Simulation summary

* LuMn4Al8 (I4/mmm), at 4 GPa: GGA-PBE theoretical bandgap energy 0.00 eV
* MoVTe4 (P-6m2): GGA-PBE (remark: doubtful: it includes the strain energy of another functional's geometry) heat of formation -0.27 eV atom⁻¹
* ScAu2 (I4/mmm): GGA-PBE heat of formation -0.83 eV atom⁻¹ [measured: formation enthalpy = -250.2 kJ/mol (high-temperature direct synthesis calorimetry)]
* GaIn2AsSb2 (Imm2, #44), +1.2% biaxial strain in the (010) plane: GGA-PBEsol mean atomic volume 30.8 Å3/atom